Simulation summary

When hexagonal In2C3N6 (P6_3/mcm) is calculated with r2SCAN meta-GGA, the calculated band gap is 1.02 eV.
When orthorhombic PbCd5O10B2 (Pnma) is calculated with HSE06 hybrid DFT, the calculated band gap is 2.12 eV.
When cubic KCsSi2 (P23) is calculated with DD-r2SCANH with spin-orbit coupling, the calculated band gap is 2.18 eV.
When brannerite-type MnV2O6 (C2/m) is calculated with r2SCAN+U, the calculated band gap is 1.28 eV. In the lab, it shows a band gap of 1.31 eV (powder, diffuse reflectance).
We ran HSE06 hybrid DFT on ZnPt3O7 (R-3) and found that its calculated band gap is 3.14 eV.
We ran HSE06 hybrid DFT on orthorhombic PtNiP4 (Pna2_1) and found that its calculated band gap is 0.81 eV.
We ran HSE06 hybrid DFT on orthorhombic GaSmBa2S5 (Ima2) (remark: 4f levels left out) and found that its calculated band gap is 2.83 eV.
When orthorhombic SiC (carborundum) (Cmc2_1) is calculated with GW (G₀W₀@r2SCAN), the calculated band gap is 3.55 eV. As measured, SiC (2H) has a band gap of 3.33 eV (low temperature).